DFT results

GeAsF5 in No. 1 by DFT-LDA -> atomic volume 12.9 A^3/atom
GaNiFeMn in No. 216 by DFT (PBEsol) -> atomic volume 11.4 A^3/atom
Al4RhCoIr in No. 38 by MACE-MPA-0 (machine-learned potential) -> atomic volume 14.4 A^3/atom
OsRb2O4 in No. 121 by DFT (PBEsol) -> atomic volume 24.5 A^3/atom
CrLiGe2O6 in No. 15 by rigid-ion Morse (force field) -> atomic volume 11.6 A^3/atom [observed: CrLiGe2O6 (P21/c): volume = 10.79 Å³/atom (295 K, diffraction)]
magnesium carbodiimide (MgCN2) in No. 166 by vdW-DF2 -> atomic volume 11.3 A^3/atom
Sn3Cr6NbGe3 in No. 156 by DFT (PBEsol) -> atomic volume 14.9 A^3/atom
MnCrY2O6 in No. 14 by PET-OMat-S (machine-learned potential) (remark: not the ground state) -> atomic volume 11.5 A^3/atom
Ti3Zr2Ge4 in No. 14 by DFT (r2SCAN) -> atomic volume 17.1 A^3/atom
ordered Ta2Nb2Hf0.5Ti0.5C5 in No. 10 by DFT (r2SCAN) -> atomic volume 11.2 A^3/atom
Zr4CuNi in I422 by EAM (force field) -> atomic volume 17.9 A^3/atom
HgZnO2 in R-3m by r2SCAN+D3(BJ) -> atomic volume 13.3 A^3/atom
PtSe in Fm-3m by GFN1-xTB (tight binding) -> atomic volume 18.7 A^3/atom
Al2CuPd6 in No. 69 by PET-MAD-S 1.6 (machine-learned potential) -> atomic volume 14.2 A^3/atom
Sr4AsP3F4 in Cm by DFT (PBEsol) (remark: doubtful: it relaxed to a cell whose proportions differ from the given one's by over 8%) -> atomic volume 19.1 A^3/atom
Cd2ZnLi3Rb3S6 in No. 22 by PET-MAD-S 1.6 (machine-learned potential) -> atomic volume 23.5 A^3/atom
InScCaO4 in No. 36 by DFT (PBEsol) -> atomic volume 12.1 A^3/atom
VBa2Se4 in No. 11 by PET-OMat-S (machine-learned potential) -> atomic volume 31.8 A^3/atom
Al5Ag3 in No. 8 by PET-OMat-S (machine-learned potential) -> atomic volume 16.9 A^3/atom
AuZn5 in P-62m by DFT (r2SCAN) -> atomic volume 14.5 A^3/atom
Li2TlCl3 in Immm by r2SCAN+SOC -> atomic volume 22.4 A^3/atom
YCaSe2F in No. 129 by DFT (r2SCAN) -> atomic volume 22.8 A^3/atom
TiV2O5 in No. 63 by DFT (PBEsol) -> atomic volume 11.0 A^3/atom
ZrSHCl in No. 160 by rev-vdW-DF2 -> atomic volume 16.8 A^3/atom